First-principles data

| Crystal | Space group | Case | Method | Remark | Volume per atom [Å^3/atom] | experiment |
|---|---|---|---|---|---|---|
| Sc2FeGaC | P4/mmm | - | HSE06 | - | 15 | - |
| Ni3Ag2In | C2 | at 20 GPa | PBEsol | - | 13 | - |
| C40 vanadium disilicide | P6222 | biaxially strained by +1% in the (11-20) plane | r2SCAN | - | 13 | unstrained VSi2 (P6422): volume 12.82 Å³/atom (diffraction) |
| Li2AgF3 | P-3m1 | at 3 GPa | LAK | doubtful: the cell isn't fully relaxed | 10 | - |
| Ba2CaSb2 | P-3m1 | - | r2SCAN | - | 41 | - |
| CdB2O4 (cadmium metaborate) | I4/m | uniaxial strain ∥ [001]: -1.2% | MACE-MPA-0 (machine-learned potential) | - | 11 | - |
| Cu2MgCl4 | Aem2 | - | PET-OMat-S+D3(BJ) (machine-learned potential) | - | 21 | - |
| FePb2C6As6 | P-31m | - | LDA | - | 20 | - |
| ZnCN2 (zinc cyanamide) | I-42d | - | PET-OMAD-S (machine-learned potential) | - | 13 | volume 13.16 Å³/atom (293 K, diffraction) |
| Cd3AlGa2Bi3Te3 | Cm | ordered Cm structure with 56% unlike-atom pairs | r2SCAN+D4 | - | 33 | - |
| NbAs (niobium arsenide) | I41md | - | r2SCAN+rVV10 | - | 17 | volume 17.39 Å³/atom (diffraction) |
| Ni12AlSi3 | P4/mmm | - | SevenNet-0 (machine-learned potential) | - | 11 | - |